Calculated properties

formula, symmetry, theory, mean atomic volume [Å³ per atom], experiment
orthorhombic lanthanum dititanate, "Cmc21, No. 36", DFT-r2SCAN, 13, La2Ti2O7 (P21): volume = 12.65 Å³/atom (diffraction)
ZnBe3Mo4N8, R3m, DFT-PBEsol, 9, -
FeCuSeS, "I212121, No. 24", r2SCAN+rVV10, 19, -
CoAl(B3O7)(OH), Pna21, DFT-r2SCAN, 13, -